Computed values

GGA-PBEsol gives LaTe (P-6m2) a bulk modulus of 56 GPa. As measured, LaTe (Fm-3m) has a bulk modulus of 60.6 GPa.

r2SCAN+U predicts that Pb2ZnMoO6 (Imm2) has a computed band gap of 2.5 eV.